According to PBEsol, Si [P43212] has a median optical transition energy of 2.675 eV.
Experimentally, KTaO3 (Pm-3m) has a volume of 12.69 Å³/atom (298 K, diffraction). At the PBEsol level, KTaO3 [Pm-3m] shows a cell volume per atom of 12.7 Å³ per atom.
Measurements on GaSb0.5As0.5 (alloy, F-43m) find a band gap of 0.81 eV. According to rMGGAC, ordered GaSb0.5As0.5 [P3m1] (1/1 superlattice) (remark: doubtful: the run may have ended in a false, metastable or unconverged electronic or spin state) has a computed energy gap of 0.36 eV.
At the LDA level, ordered BaZn0.5Hg0.5O2 [P2/m] (1/1 superlattice) shows a computed energy gap of 2.31 eV.
According to PET-OMat-S (machine-learned potential), Ni2PdPtSi2 [P4mm] (1 + 1 superlattice) has a bulk modulus B of 195 GPa.
According to PBEsol, cerium gold germanide (CeAuGe) [P63mc] has a net magnetic moment μ of 0.33 Bohr magnetons per atom.
According to PBEsol, ordered Ba0.5Sr0.5LaNO [R3m] (1/1 superlattice) has a ΔEf of -2.04 eV per atom.
According to r²SCAN, Mn4FeCoGe2 [P-4m2] (1 + 1 superlattice) (remark: doubtful: the average over energy may be far from the value at the Fermi level itself, and can even change the other way) has a spin polarization near EF of -6.95 %.
According to MS1, ZrMnGaC [P-6m2] has a net magnetic moment μ of 0.36 Bohr magnetons per atom.
At the PBEsol level, Mg2SeS [Pca21] (2 + 2 superlattice) (remark: doubtful) shows a hole effective mass (harmonic mean over directions) of 0.656 m0.
According to r²SCAN, SnSiO4 [I-4m2] has an electron effective mass m* of 0.33 m0.
At the SevenNet-l3i5 (machine-learned potential) level, the Hf-Mn-Zn compound HfMn4Zn [F-43m] shows a Hill shear modulus of 51.16 GPa, a Hill-averaged Young's modulus of 135.4 GPa, a C11 of 170.1 GPa, a C12 of 106.7 GPa, a C44 of 70.55 GPa and a VRH Poisson's ratio of 0.323.